Computed values

compound; symmetry; case; theory; remark; result; experiment
cubic perovskite TlMnCl3; Pm-3m; I substituting for Cl, 1 in 18; r2SCAN meta-GGA; -; "theoretical widest DOS gap near the Fermi level E_F 3.312 eV; theoretical electronic gap between occupied and empty levels 3.312 eV"; -
Al2CO; P-4m2; Si substituting for C, 1 in 8; HSE06 hybrid DFT; -; "theoretical widest DOS gap near the Fermi level E_F 1.024 eV; theoretical electronic gap between occupied and empty levels 1.024 eV"; -
rhombohedral Al4C3; R-3m, #166; -; DD-r²SCANH; -; "theoretical widest DOS gap near the Fermi level E_F 2.387 eV; theoretical electronic gap between occupied and empty levels 2.387 eV"; band gap 2.0 eV (approximate value)
MgCdZn2Se4; Pmm2; neutral Zn-on-Cd antisite, 32-atom cell; B3LYP; -; "theoretical widest DOS gap near the Fermi level E_F 2.567 eV; theoretical electronic gap between occupied and empty levels 2.567 eV"; -
CaO; -; substitutional scandium impurity at the calcium site, 3.7% Sc-doped; DFT (PBEsol); -; "theoretical widest DOS gap near the Fermi level E_F 3.477 eV; theoretical electronic gap between occupied and empty levels 0.000 eV"; undoped CaO (NaCl type, Fm-3m): band gap 7.0 eV (approximate value)
Ga6AlP7; I-4m2, #119; substitutional indium impurity at the gallium site (site 1 of 3), 16.7% In-doped; HSE06 hybrid DFT; -; "theoretical widest DOS gap near the Fermi level E_F 2.122 eV; theoretical electronic gap between occupied and empty levels 2.122 eV"; -
CsFeF4; P4/nmm, #129; substitutional barium impurity at the cesium site (site 2 of 2), 1/4 substitution; revPBE0; "not the ground state; doubtful: the cell's symmetry or starting geometry may have kept it from a lower structure"; "theoretical widest DOS gap near the Fermi level E_F 2.811 eV; theoretical electronic gap between occupied and empty levels 0.000 eV"; -
half-Heusler TiPdGe; -; -; HSE06 hybrid DFT; -; "theoretical widest DOS gap near the Fermi level E_F 0.979 eV; theoretical electronic gap between occupied and empty levels 0.979 eV"; -
Ba2NiTe4O10Cl2; P-1, #2; -; DD-RSH-CAM; -; "theoretical widest DOS gap near the Fermi level E_F 5.761 eV; theoretical electronic gap between occupied and empty levels 5.761 eV; largest local spin magnetic moment μ_spin 1.842 Bohr magnetons"; -
Cd2Zn2S3Se; R3m, #160; substitutional mercury impurity at the cadmium site (site 1 of 4), 1/12 substitution; HSE06 hybrid DFT; -; "theoretical widest DOS gap near the Fermi level E_F 1.407 eV; theoretical electronic gap between occupied and empty levels 1.407 eV"; -
Hf3ZrS2Se6; P3m1, #156; -; vdW-DF3-opt2; -; "theoretical widest DOS gap near the Fermi level E_F 0.298 eV; theoretical electronic gap between occupied and empty levels 0.298 eV"; -
ZnO; F-43m, #216; substitutional platinum impurity at the zinc site, 1/16 substitution; mTASK; doubtful; theoretical widest DOS gap near the Fermi level E_F 1.103 eV; undoped ZnO (zinc blende, F-43m): band gap 3.27 eV
scheelite-type LuVO4; I41/a; La substituting for V, 25% La; HSE06 hybrid DFT; doubtful; theoretical widest DOS gap near the Fermi level E_F 2.245 eV; undoped LuVO4 (I41/amd): band gap 3.8 eV (single crystal)
ilmenite-type LiNbO3; R-3; V substituting for Nb, 1 in 8; DD-RSH-CAM; -; "theoretical widest DOS gap near the Fermi level E_F 6.348 eV; theoretical electronic gap between occupied and empty levels 6.348 eV"; undoped LiNbO3 (R3c): optical gap 3.85 eV (optical absorption)
tetragonal scheelite BiVO4; I4_1/a, #88; substitutional niobium impurity at the bismuth site, 1/4 substitution; RS-DDH; doubtful; theoretical widest DOS gap near the Fermi level E_F 1.307 eV; -
Ca2SnO4; Pbam; Y substituting for Sn, 1 in 4; DD-RSH-CAM; -; "theoretical widest DOS gap near the Fermi level E_F 3.291 eV; total magnetic moment per cell 1 Bohr magnetons; largest local spin magnetic moment μ_spin 0.495 Bohr magnetons"; undoped Ca2SnO4 (Pbam): band gap 5.05 eV
Cu4Ga3AlSe8; P1, #1; -; r2SCAN meta-GGA; -; "theoretical widest DOS gap near the Fermi level E_F 0.769 eV; theoretical electronic gap between occupied and empty levels 0.769 eV"; -
alpha-Zn3P2; P42/nmc; Ir substituting for Zn (site 1 of 3), 1 in 24; HSE06 hybrid DFT; -; "theoretical widest DOS gap near the Fermi level E_F 0.253 eV; theoretical electronic gap between occupied and empty levels 0.000 eV"; undoped Zn3P2 (tetragonal, P42/nmc): band gap 1.5 eV (direct)
Cd3Hg2S2Se3; R3m, #160; -; r2SCAN meta-GGA; -; "theoretical widest DOS gap near the Fermi level E_F 0.301 eV; theoretical electronic gap between occupied and empty levels 0.301 eV"; -
Hf3Sn2S5Se5; P3m1, #156; neutral sulfur antisite on the tin site (site 2 of 2), 45-atom supercell; DFT-LDA; -; "theoretical widest DOS gap near the Fermi level E_F 0.361 eV; theoretical electronic gap between occupied and empty levels 0.361 eV"; -
Cs2CdS2; Ibam, #72; substitutional phosphorus impurity at the sulfur site, 1/12 substitution; HSE06 hybrid DFT; -; "theoretical widest DOS gap near the Fermi level E_F 1.527 eV; theoretical electronic gap between occupied and empty levels 1.527 eV; total magnetic moment per cell 1 Bohr magnetons; largest local spin magnetic moment μ_spin 0.548 Bohr magnetons"; -
CuAsO4; I-4; neutral H interstitial, 24-atom cell; HSE06 hybrid DFT; -; "theoretical widest DOS gap near the Fermi level E_F 2.011 eV; theoretical electronic gap between occupied and empty levels 2.011 eV; total magnetic moment per cell 1 Bohr magnetons; largest local spin magnetic moment μ_spin 0.769 Bohr magnetons"; -
monoclinic Ba2BiTaO6; -; -; vdW-DF-cx; -; "theoretical widest DOS gap near the Fermi level E_F 2.487 eV; theoretical electronic gap between occupied and empty levels 2.487 eV"; Ba2BiTaO6 (R-3): band gap 3.2 eV (film, 40 nm, optical absorption)
SrSnO3; Cmcm, #63; -; DD-r²SCANH; -; "theoretical widest DOS gap near the Fermi level E_F 5.332 eV; theoretical electronic gap between occupied and empty levels 5.332 eV"; SrSnO3 (Pnma): band gap 4.0 eV (approximate value)
RbKAuP; Ama2, #40; -; SCAN; -; "theoretical widest DOS gap near the Fermi level E_F 1.115 eV; theoretical electronic gap between occupied and empty levels 1.115 eV"; -
Ca2MnSnSe4; P2/m, #10; neutral selenium-site vacancy (next to 3 Ca, 2 Mn and 1 Sn), 32-atom supercell; HSE06 hybrid DFT; -; "theoretical widest DOS gap near the Fermi level E_F 0.831 eV; theoretical electronic gap between occupied and empty levels 0.831 eV; total magnetic moment per cell 20 Bohr magnetons; largest local spin magnetic moment μ_spin 4.681 Bohr magnetons"; -
corundum-type In2O3; R-3c, #167; substitutional lithium impurity at the indium site, 1/12 substitution; r2SCAN meta-GGA; -; "theoretical widest DOS gap near the Fermi level E_F 1.729 eV; theoretical electronic gap between occupied and empty levels 0.000 eV"; undoped In2O3 (corundum type, R-3c): band gap 3.0 eV (approximate)
Zn2Sn2As3Sb; C2, #5; substitutional cadmium impurity at the zinc site, 1/8 substitution; HISS; -; "theoretical widest DOS gap near the Fermi level E_F 0.824 eV; theoretical electronic gap between occupied and empty levels 0.824 eV"; -
ordered MoSe0.75Te1.25; Pm, #6; -; HSE06@PBE; -; "theoretical widest DOS gap near the Fermi level E_F 1.190 eV; theoretical electronic gap between occupied and empty levels 1.190 eV"; -
Na2Li2SrP2; R-3m, #166; substitutional nickel impurity at the lithium site, 1/14 substitution; HSE06 hybrid DFT; doubtful; theoretical widest DOS gap near the Fermi level E_F 1.425 eV; -
Mg2SiO4; Cmc21; Rh substituting for Si, 1 in 6; HISS; doubtful; theoretical widest DOS gap near the Fermi level E_F 2.804 eV; undoped Mg2SiO4 (forsterite, Pnma): band gap 8.4 eV (single crystal)
Sr2OI2; Ibam; Br substituting for I, 1 in 12; CAM-B3LYP; -; "theoretical widest DOS gap near the Fermi level E_F 7.231 eV; theoretical electronic gap between occupied and empty levels 7.231 eV"; -